- SnSi4C5 [R3m]: GGA-PBEsol hole mass (harmonic mean over directions) 0.582 m_e
- Lu$_{2}$Si$_{3}$O$_{9}$ [P6$_{3}$/mcm, #193]: MACE-MPA-0 (machine-learned potential) energy of formation -3.3 eV per atom
- ThRh$_{2}$ [P6$_{3}$/mmc, #194], pressure: 6 GPa: PET-OMat-S (machine-learned potential) lowest optical phonon at the zone centre (negative if imaginary) 71.89 cm⁻¹
- TlYGe$_{2}$N$_{4}$ [I$\bar{4}$, #82]: MACE-MPA-0 (machine-learned potential) energy of formation -0.3 eV per atom
- InBNAs [R3m, #160]: GGA-PBEsol density of states within about 0.2 eV of the Fermi level 0.047 states/eV per atom
- InGaP2 [Cm], -0.75% uniaxial strain along [100]: GGA-PBE hole mass (harmonic mean over directions) 0.189 m_e, energy relative to the unstrained cell 0.441 meV/atom, uniaxial stress, positive in tension -0.750 GPa
- ordered PbS$_{0.5}$Se$_{0.5}$ [R$\bar{3}$m, #166], in the Sn$_{2}$SSe lattice: GGA-PBEsol bulk modulus 79 GPa
- β-brass (CuZn) [Pm-3m]: GGA-PBEsol density 8.648 g/cm³, mean distance to the nearest neighbour 2.524 Å, lattice constant a 2.914 Å, mean distance from the Cu site to its 8 nearest neighbours 2.524 Å [experiment: density = 8.32 g/cm³ (zhanghengite, calculated from X-ray cell), a = 2.94 Å (β', B2, phase below 450 °C)]
- Fe$_{3}$Co$_{2}$Ni [P4/mmm, #123], uniaxially strained by +3% along [001]: r²SCAN (remark: doubtful: the average over energy may be far from the value at the Fermi level itself, and can even change the other way) density of states within about 0.2 eV of the Fermi level 0.806 states/eV per atom, spin polarisation near the Fermi level -67.52 %
- AgCuSn$_{2}$ [Pnnm, #58]: GGA-PBE density of states within about 0.2 eV of the Fermi level 0.335 states/eV per atom
- VFe$_{4}$ZnO$_{8}$ [Imm2, #44]: PBE+U lattice constant a 5.980 Å, lattice constant b 6.095 Å, lattice constant c 8.607 Å
- BaCl2 [Pnma], -3.6% biaxial strain in the (001) plane, other dimensions held: GGA-PBEsol static permittivity 8 [experiment: unstrained BaCl2 (Pnma): static permittivity = 9.81 (298 K)]
- SrCaTi2O6 [I4mm]: GGA-PBE density 4.321 g/cm³, mean distance to the nearest neighbour 2.020 Å, lattice constant a 5.498 Å, lattice constant c 8.123 Å, mean distance from the Ca site to its 12 nearest neighbours 2.816 Å
- FeNi3 [Cmmm], on the lattice of PdNi3: PW91 density of states within about 0.2 eV of the Fermi level 1.121 states/eV per atom, mean Fermi velocity 2.712 10⁵ m/s, spin polarisation near the Fermi level -72.08 %, largest spin moment on one atom 2.838 μB [experiment: unstrained FeNi3 (Cu3Au type (L1_2), Pm-3m): ordered moment = 2.97 μB (for Fe, 298 K, neutron diffraction and magnetization)]
- TiNbC2 [R-3m]: GGA-PBEsol density of states within about 0.2 eV of the Fermi level 0.312 states/eV per atom, mean Fermi velocity 6.174 10⁵ m/s
- tetragonal Rb2CsScF6 [I4/m], +2.4% (110) biaxial strain: LAK (remark: doubtful) hole mass (harmonic mean over directions) 3.448 m_e
- rock-salt BaTe: PBEsol0 calculated band gap 2.7 eV
- Zn$_{3}$S$_{2}$Se [P3m1, #156], +1.2% (0001) biaxial strain: GGA-PBEsol lowest optical phonon at the zone centre (negative if imaginary) 33.19 cm⁻¹, mean electronic relative permittivity 6.551, long-wavelength refractive index (mean over directions) 2.560
- ZrPt$_{3}$Se$_{5}$Te$_{3}$ [P3m1, #156]: PBE+D3(BJ) volume 23 Å³ per atom
- InBiS2 [P-6m2]: GGA-PBE density of states within about 0.2 eV of the Fermi level 0.220 states/eV per atom, mean Fermi velocity 3.821 10⁵ m/s
- WZ InAs, uniaxially strained by -1% along [1$\bar{1}$00]: PET-OMAD-S (machine-learned potential) lowest optical phonon at the zone centre (negative if imaginary) 38.92 cm⁻¹
- klockmannite CuSe [P63/mmc]: TPSS density of states within about 0.4 eV of the Fermi level 0.337 states/eV per atom
- Hf$_{6}$Co$_{7}$Ga$_{16}$ [Fm$\bar{3}$m, #225]: GGA-PBE volume 15 Å³ per atom
- wurtzite GaAs: bond-order (force field) transverse speed of sound in a polycrystal 2.780 km/s, elastic Debye temperature 325.2 K [experiment: GaAs (F-43m): transverse speed of sound = 3.35 km/s (single crystal, 300 K, piezoelectrically active shear mode), Debye temperature = 344 K (0 K)]
- ordered InP$_{0.5}$As$_{0.5}$ [P$\bar{4}$m2, #115]: PBE+D3(BJ) volume 27 Å³ per atom
- ordered Zr$_{0.5}$Ti$_{0.5}$O$_{2}$ [Cmmm, #65], strained +4.5% in shear between [100] and [010]: AM05+U calculated smallest direct gap 2.583 eV [experiment: unstrained Zr0.5Ti0.5O2 (alloy, Pbcn): band gap = 3.65 eV (diffuse reflectance at room temperature)]
- LiFe$_{2}$Tl [P6$_{3}$/mmc, #194]: GGA-PBEsol net moment 1.2 μB per atom
- Nb$_{8}$Al$_{2}$C$_{3}$N$_{3}$ [P$\bar{3}$m1, #164]: MACE-MPA-0 (machine-learned potential) volume 13 Å³ per atom
- anatase (TiO$_{2}$): GGA-PBEsol lowest optical phonon at the zone centre (negative if imaginary) 139.7 cm⁻¹, mean electronic relative permittivity 6.716, long-wavelength refractive index (mean over directions) 2.592, birefringence (extraordinary less ordinary index) -0.113 [experiment: electronic permittivity = 6.25 (anatase, single crystal, from square of refractive index), refractive index = 2.49 (anatase, at 589 nm, bulk), size of the birefringence = 0.073 (anatase, at 589 nm, uniaxial negative)]
- Fe5Pt3Ni4 [Pm], +1.2% biaxial strain in the (001) plane: MACE-MPA-0 (machine-learned potential) energy relative to the unstrained cell 3.833 meV/atom, mean in-plane stress, positive in tension 3.955 GPa
- ordered In$_{0.25}$Ga$_{0.5}$Al$_{0.25}$As [R3m, #160], uniaxially strained by -2% along [0001]: PET-MAD-S 1.6 (machine-learned potential) volume 24 Å³ per atom
- Cs2PbSnI6 [Pmc21], +1.5% biaxial strain in the (001) plane: PET-OMAD-S+D3(BJ) (machine-learned potential) volume 40 Å³ per atom